{"formula": "orthorhombic Mn₃Mo₃B₈", "sg": "Pmm2", "xc": "r²SCAN", "formation enthalpy [eV atom⁻¹]": -0.44}
{"formula": "cubic AlCo₆Y₁₂", "sg": "Im3̄", "xc": "r²SCAN, with independent particles", "extinction coefficient κ of the film at a wavelength of 365 nm": 2.61, "Re(ñ) of the film at 365 nm": 1.82}
{"formula": "tetragonal ordered Mg₀.₂₅Zn₀.₇₅Se", "sg": "I4̄2m", "xc": "strained cells' stresses (r²SCAN+rVV10)", "P-wave modulus (AMSET input) [GPa]": 97}
{"formula": "(110) cubic InPdLi₂ surface", "sg": "F4̄3m", "xc": "GGA-PBEsol", "γ_surf [J m-2]": 0.96}
{"formula": "cubic NiSc", "sg": "Pm3̄m", "xc": "r²SCAN", "formation enthalpy [eV atom⁻¹]": -0.47, "lab value": "formation enthalpy = -89.3 kJ/mol (give or take 0.024, by direct synthesis calorimetry)"}
{"formula": "monoclinic AlCdCuTe₃", "sg": "Cc", "xc": "r²SCAN", "cell volume per atom [Å³ per atom]": 29.8}
{"formula": "tetragonal ZnBeGe₂As₄", "sg": "I4̄2m", "xc": "r²SCAN+rVV10", "cell volume per atom [Å³ per atom]": 20.8}
{"formula": "matlockite-type BaBrF", "xc": "HSE06", "κ_lat (a axis, 300 K, HSE06 BTE) [W/(m K)]": 1.97, "lattice contribution to the thermal conductivity along b at room temperature (Boltzmann transport, HSE06 hybrid functional) [W/(m K)]": 1.97, "c-axis lattice thermal conductivity at room temperature from the Boltzmann transport equation with HSE06 [W/(m K)]": 1.23, "phonon mean-free-path at a normalised accumulated thermal conductivity of 0.5 at room temperature (Peierls–Boltzmann equation, HSE06) [nm]": 8.9, "isotopically pure mean κL at room temperature (HSE06, BTE) [W/(m K)]": 1.73, "4ph share of the total scattering rate of heat-carrying phonons at room temperature (HSE06 phonon BTE) [%]": 15.9}